DFT results

Within PBEsol, Ga5Al3N8 in Cm (+2% uniaxial strain along [001]) is found to have a maximum first-shell bond length around gallium of 1.973 angstrom and a mean transverse normal strain of -0.546 %.
cubic AuCa2As in Fm-3m, #225 (under biaxial strain of -1.5% in the (110) plane) was studied in PBE, where its ΔE vs. the undeformed cell equals 3.619 meV per atom and its mean in-plane stress (negative in compression) equals -1.646 GPa.
monoclinic SnSiO4 in C2, #5 was studied in PBE, where its effective mass of electrons equals 0.65 mₑ.
Within LDA, hexagonal Cu10HfSr in P6/mmm, #191 (under biaxial strain of +0.75% in the (10-10) plane) is found to have a cell volume per atom of 14 Å³/atom.
Within PET-MAD-S 1.6 (machine-learned potential), hexagonal Hg3Mg5 in P63/mcm, #193 (shear strain of +1.5% between the [1-100] and [11-20] directions) is found to have a ΔE vs. the undeformed cell of 0.433 meV per atom and a stress in shear of 0.409 GPa.
La3Sc3In2C2 in P-4m2 was studied in PBEsol, where its crystal density equals 5.900 g cm⁻³, its average nearest-neighbor distance equals 2.556 angstrom, its a-axis length equals 4.805 angstrom, its c-axis length equals 9.818 angstrom and its mean distance d_avg of the 12 nearest atoms from the In site equals 3.424 angstrom.
Within PBE, a sheet of SbVC2 (+2.4% biaxial strain in its plane) is found to have a lowest ω_opt(Γ) (< 0 if imaginary) of 100.7 cm⁻¹.
Within PBEsol, PdZrP2 in P4/nmm is found to have a density of states N(E) averaged over approximately E_F ± 0.2 eV of 0.510 states/eV per atom.
Within PBEsol, monoclinic Al3Ga3NAs5 in Pm, #6 (uniaxial [001] strain of +1.2%) is found to have a density of states N(E) averaged over approximately E_F ± 0.4 eV of 0.038 states/eV per atom, a ΔE vs. the undeformed cell of 1.093 meV per atom and an applied uniaxial stress (σ > 0 for tension) of 1.430 GPa.
PtMnO4 in Cmmm was studied in PET-OMat-S (machine-learned potential) (remark: without LO-TO splitting), where its highest optical phonon frequency at Γ equals 644 cm⁻¹.
Within PBEsol, LiNa2CuS2 in P-6m2 is found to have a calculated smallest valence-to-conduction band gap at the same k-point of 0.600 eV.
Within PBEsol, NaLiBr2 in P4/mmm is found to have a low-frequency dielectric constant of 38.
Within MS2, monoclinic Hf2ZrSiO8 in P2, #3 (remark: doubtful) is found to have a hole effective mass m_h* harmonically averaged over directions of 2.542 mₑ.
tetragonal MoHfO5 in I4mm, #107 was studied in r2SCAN (remark: doubtful), where its effective mass of electrons equals 0.49 mₑ.
A sheet of NbMoO4 was studied in PBE, where its density of states N(E) averaged over approximately E_F ± 0.2 eV equals 0.337 states/eV per atom.
Within PBEsol, cubic HfFeLa2S6 in Fm-3m, #225 is found to have a crystal density of 5.939 g cm⁻³, an average nearest-neighbor distance of 2.431 angstrom, an a-axis length of 9.236 angstrom and a mean distance d_avg of the 6 nearest atoms from the Hf site of 2.425 angstrom.
Within PBEsol, Al2PAs in P-4m2 (+2% uniaxial strain along [110]) is found to have a cell volume per atom of 22 Å³/atom.
Within PBE+D3, rhombohedral Mg3S2Se in R3, #146 is found to have a calculated smallest valence-to-conduction band gap at the same k-point of 2.978 eV.
cubic BST 50/50 in Fm-3m, #225 (under biaxial strain of +3% in the (001) plane) was studied in MACE-MPA-0+D3(BJ) (machine-learned potential), where its ΔE vs. the undeformed cell equals 22.29 meV per atom and its mean in-plane stress (negative in compression) equals 9.000 GPa.
Within PBEsol, an atomically thin sheet of NiCoO4 (+2% uniaxial strain along the shortest lattice vector, other dimensions fixed) is found to have a work function of 7.6 eV.
tetragonal arsenic(V) fluoride in I4/m, #87 (under biaxial strain of +0.5% in the (001) plane) was studied in LDA, where its cell volume per atom equals 12 Å³/atom. As measured, unstrained AsF5 (P63/mmc) has a volume of 15.42 Å³/atom (diffraction).
Within HSEsol, a sheet of BiSbSeTe2 (+2% biaxial strain in its plane) is found to have a calculated smallest valence-to-conduction band gap at the same k-point of 1.355 eV.
rhombohedral zinc germanium dinitride in R3m, #160 (biaxially strained by +1.6% in the (0001) plane, cell otherwise fixed) was studied in LDA (remark: without LO-TO splitting), where its highest optical phonon frequency at Γ equals 762 cm⁻¹. In experiments on unstrained ZnGeN2 (Pna21), the highest zone-centre phonon is 785.9 cm⁻¹ (single crystal, polarized micro-Raman).
hexagonal TaCrSe4 in P-6m2, #187 was studied in r2SCAN (remark: doubtful: a missing or small moment may come from starting with too little spin, or none), where its density of states N(E) averaged over approximately E_F ± 0.2 eV equals 0.428 states/eV per atom.
Mn3AlC in Pm-3m (spins ferromagnetic) was studied in PBEsol, where its a-axis length equals 3.759 angstrom, its crystal density equals 6.370 g cm⁻³ and its average nearest-neighbor distance equals 2.035 angstrom. When Mn3AlC (E2_1, Pm-3m) is measured, a = 3.872 Å.
Within PBE, a sheet of SnS (on the lattice of PbS) is found to have a calculated smallest valence-to-conduction band gap at the same k-point of 1.382 eV.
monoclinic Ga4ScYN6 in Cm, #8 (biaxially strained by +1.6% in the (100) plane, cell otherwise fixed) was studied in r2SCAN, where its effective mass of electrons equals 0.41 mₑ.
Within PBEsol, orthorhombic W3GeV5 in Fmm2, #42 is found to have a calculated energy gap of 0.0 eV.
tetragonal TiSnSr2O6 in P4/mmm, #123 was studied in MACE-MPA-0 (machine-learned potential), where its heat of formation equals -2.8 eV atom⁻¹.
Within r2SCAN, orthorhombic CSi2 in Imm2, #44 is found to have a density of states N(E) averaged over approximately E_F ± 0.2 eV of 0.125 states/eV per atom.
Within r2SCAN, trigonal Cu2Ru4Ta3Ti3 in P-3m1, #164 (under biaxial strain of +2.4% in the (0001) plane) is found to have an a-axis length of 4.481 angstrom, a c-axis length of 10.58 angstrom, a crystal density of 10.99 g cm⁻³, an average nearest-neighbor distance of 2.623 angstrom, a d_min(Ti–first shell) of 2.592 angstrom and a maximum first-shell bond length around titanium of 3.148 angstrom.
B2 CoAl in Pm-3m was studied in vdW-DF-cx, where its cell volume per atom equals 11 Å³/atom.